DFT results

Compound; Space group; expt.; Functional; Result
Sm2SiO4Se; Pbcm, #57; -; DFT (r2SCAN); "avg. Bader vol. (Sm) 15.7 Å^3; avg. Bader vol. (Si) 2.8 Å^3; avg. Bader vol. (O) 13.4 Å^3; avg. Bader vol. (Se) 31.2 Å^3"
Pt4ZrScSi2; Amm2, #38; -; DFT (r2SCAN); ρλ along the worst axis 43.8 ×10⁻¹⁶ Ω m²
V4Zn2O9; P-1, #2; -; r²SCAN+U; "Bader partial charge averaged over Zn sites 1.39 e; Bader partial charge averaged over V sites 2.07 e; Bader partial charge averaged over O sites -1.23 e"
GaSr6N5; P6_3/mcm, #193; -; DFT (r2SCAN); "avg. Bader vol. (Sr) 19.8 Å^3; avg. Bader vol. (Ga) 16.6 Å^3; avg. Bader vol. (N) 22.9 Å^3"
AlPt5Y; P4/mmm, #123; -; DFT (r2SCAN); calculated band gap including spin-orbit coupling 0.00 eV
Ba8Ag2P; C2/m; -; DFT (r2SCAN); "avg. Bader vol. (Ba) 52.0 Å^3; avg. Bader vol. (Ag) 56.3 Å^3; avg. Bader vol. (P) 43.4 Å^3"
Cd4HgPo5; R3m, #160; -; r²SCAN+rVV10; "solar absorptivity of the opaque material 66 %; daylight transmission at 10 nm thickness 37 %; hyperbolic spectral bandwidth Δ(ħω) 0.00 eV; avg. Im ε_inter for λ from 800 to 2500 nm 4.0"
IrY3; Pnma, #62; -; DFT (r2SCAN); "avg. Bader vol. (Y) 22.4 Å^3; avg. Bader vol. (Ir) 41.4 Å^3"
SnNi2Nb2; P4_2/mnm, #136; -; DFT (r2SCAN); "saturation magnetic polarisation J_s 0.058 T; P(E_F) -27 %"
CuNa4PoO6; C2/c, #15; -; DFT (r2SCAN); "m*_DOS (electrons) 0.72 m₀; effective DOS N_c (T = 300 K) 1.5e+19 cm⁻³; energy of the next same-spin conduction band above the lowest conduction band 0.45 eV; effective mass of holes 34 m₀; effective hole mass for density of states calculations 15 m₀; effective density of states in the valence band at 300 K 1.4e+21 cm⁻³"
Rh4CaAs2; P4_2/mnm, #136; -; DFT (r2SCAN); "shear modulus μ 60.9 GPa; E-modulus 163 GPa; lateral contraction ratio ν 0.34; ρ_calc 8.80 g/cc; bulk modulus 171 GPa; elastic anisotropy index Aᵁ 0.50"
FeNb2B2; Immm, #71; -; DFT (r2SCAN); "V_zz(B) 0.22 ×10²¹ V/m²; B-site field-gradient asymmetry parameter 0.51; B NQCC (absolute value) 0.215 MHz; highest ν_NQR(B) 0.112 MHz"
Rh3RuLa2P4; P-4m2, #115; -; DFT (r2SCAN); "bare conduction-electron plasma energy E_p 3.58 eV; smallest principal Drude plasma energy ħω_p 1.93 eV; lowest plasmon energy 18.01 eV; solar absorptivity of the opaque material 49 %; daylight transmission at 10 nm thickness 30 %; hyperbolic spectral bandwidth Δ(ħω) 0.00 eV"
C30H34O2; P-1, #2; -; hybrid DFT (HSE06); calculated E_g 4.01 eV
Ti6CoBi2; P-62m; -; DFT (r2SCAN); "number of 6p electrons per bismuth atom in filled states 3.8; occupied Bi 6p band centre relative to E_F -3.72 eV"
Au2PdLa8; C2/m, #12; -; DFT (r2SCAN); "avg. Bader vol. (La) 29.1 Å^3; avg. Bader vol. (Pd) 34.6 Å^3; avg. Bader vol. (Au) 35.9 Å^3"
Pd2La2O5; P4_2/m, #84; -; r²SCAN shifted to the HSE06 gap; "n(0) 2.41; clamped-ion dielectric permittivity ε(∞) 5.83; n at 589 nm 2.55; static electronic birefringence 0.207; Δn at 589 nm 0.285; Abbe number (ν_d) 12"
C23H12OS2; C2, #5; -; r²SCAN+rVV10; "number of 2p electrons per carbon atom in filled states 2.7; occupied C 2p band center relative to the valence band maximum -5.45 eV; number of 1s electrons per hydrogen atom in filled states 0.7; occupied H 1s band center relative to the valence band maximum -6.82 eV; number of 2p electrons per oxygen atom in filled states 4.5; occupied O 2p band center relative to the valence band maximum -4.74 eV"
CuCaBaO3; C2/m, #12; -; r²SCAN+U; net magnetization 0.00 μ_B/atom
ZnLi2Ge; F-43m, #216; -; r²SCAN shifted to the HSE06 gap; "589 nm absorption coefficient due to k-conserving transitions 49 per μm; ideal solar cell efficiency for a 0.5 μm thick absorber with direct absorption only 3.3 %"
Ba3CaRu2O9; P-3m1; -; GW (G0W0 from r²SCAN); calculated E_g 1.96 eV
EuPtSn; Pnma; -; DFT (r2SCAN); V/N 23.3 A^3/atom
Ba3SrSn2; Ibam; -; DFT (r2SCAN); "V_zz(Sr) 1.57 ×10²¹ V/m²; Sr-site field-gradient asymmetry parameter 0.68; Sr NQCC (absolute value) 11.6 MHz; highest ν_NQR(Sr) 1.85 MHz; V_zz(Sn) 2.79 ×10²¹ V/m²; Sn-site field-gradient asymmetry parameter 0.04"
MoVNb6; I4/mmm, #139; -; DFT (r2SCAN); "shortest Nb–Mo distance 2.79 angstrom; shortest Nb–V distance 2.79 angstrom; nearest-neighbour Nb–Nb distance 2.83 angstrom"
C2O2Cl4; P2_1/c, #14; volume 20.43 Å³/atom (diffraction); r²SCAN+rVV10; V/N 19.8 A^3/atom
Cu5Ni6Sb; P2/m, #10; -; DFT (r2SCAN); "Ni 3d contribution to N(E_F) in states per eV per Ni atom 0.66; Cu 3d contribution to N(E_F) in states per eV per Cu atom 0.15; Sb 5s contribution to N(E_F) in states per eV per Sb atom 0.044; Sb 5p contribution to N(E_F) in states per eV per Sb atom 0.27"
Sc6GeP2Te3; C2/m, #12; -; DFT (r2SCAN); "bare conduction-electron plasma energy E_p 3.27 eV; smallest principal Drude plasma energy ħω_p 2.19 eV; lowest plasmon energy 16.94 eV; solar absorptivity of the opaque material 61 %; daylight transmission at 10 nm thickness 40 %; hyperbolic spectral bandwidth Δ(ħω) 0.23 eV"
ZnAg2Mg3; Cmmm, #65; -; DFT (r2SCAN); "ε_2^inter(0.5 eV) 43; ε_2^inter(0.75 eV) 35; ε_2^inter(1 eV) 24; ε_2^inter(1.25 eV) 26; ε_2^inter(1.5 eV) 36; ε_2^inter(2 eV) 17"
GdI3; C2/m, #12; -; r²SCAN+rVV10; "V_zz(Gd) -0.21 ×10²¹ V/m²; Gd-site field-gradient asymmetry parameter 0.33; Gd NQCC (absolute value) 6.49 MHz; highest ν_NQR(Gd) 3.30 MHz"
Ga3Ag2Y3; Cmcm, #63; -; DFT (r2SCAN); "bare conduction-electron plasma energy E_p 3.08 eV; smallest principal Drude plasma energy ħω_p 2.31 eV; lowest plasmon energy 13.05 eV; plasmonic FOM (−Re ε/Im ε) at 633 nm 0.25; solar absorptivity of the opaque material 44 %; daylight transmission at 10 nm thickness 37 %"
Zr8Sc3; C2/m, #12; -; DFT (r2SCAN); "avg. Bader vol. (Sc) 13.9 Å^3; avg. Bader vol. (Zr) 27.1 Å^3"
PuTlRb2O6; I4/mmm, #139; -; DFT (r2SCAN); "in-plane (ab) hole effective mass 4.6 m₀; hole effective mass along the c axis 1.6 m₀"